When AcAgOS (space group P4/nmm, #129) is calculated with MACE-MPA-0+D3(BJ) (machine-learned potential), the formation energy from the elements is -2.13 eV per atom.
We ran rVV10 on HfS3 (hafnium trisulphide) (space group P2_1/m, #11) (+1.8% shear strain between [100] and [010]) and found that its total energy per atom referenced to zero strain is 0.711 meV/atom and its shear stress component is 0.603 GPa.
When InGa3As2Sb2 (space group R3m) (+1.5% biaxial strain in the (11-20) plane) is calculated with DFT-r2SCAN, the calculated band-gap energy is 0.00 eV.
When WSCl4 (space group P-1) is calculated with rVV10, the wavenumber of the lowest-lying optical phonon at the Brillouin zone centre (negative if imaginary) is 44.26 cm-1.
When rutile stannic oxide (space group P4_2/mnm, #136) is calculated with TM, the cell volume per atom is 12.3 Å³/atom. As measured, SnO2 (P42/mnm) has a volume of 11.91 Å³/atom (diffraction).
When Ta5W (space group P-3m1, #164) (at 4 GPa) is calculated with EAM (force field), the wavenumber of the lowest-lying optical phonon at the Brillouin zone centre (negative if imaginary) is 94.95 cm-1.
When MgCdSSe (space group P3m1) (at 1 GPa) is calculated with DFT-HSE06, the calculated band-gap energy is 2.26 eV.
When PtSSe (space group C2/m) is calculated with optPBE-vdW (remark: without LO-TO splitting), the highest optical phonon frequency at Γ is 312 cm-1.
We ran r2SCAN+D3(BJ) on Ga2AlTe3 (space group C2/m, #12) (+2.4% uniaxial strain along [010]) and found that its calculated direct band gap is 1.432 eV.
We ran PET-OMAD-S (machine-learned potential) on ZrAuAl (space group P-6m2) and found that its formation energy from the elements is -0.65 eV per atom.
We ran B1WC on NbVO5 (space group P4/nmm, #129) (at 6 GPa) and found that its calculated band-gap energy is 3.08 eV.
When ordered In0.4Al0.6As (space group I-4m2, #119) (at 1 GPa) is calculated with CAM-B3LYP, the cell volume per atom is 24.5 Å³/atom.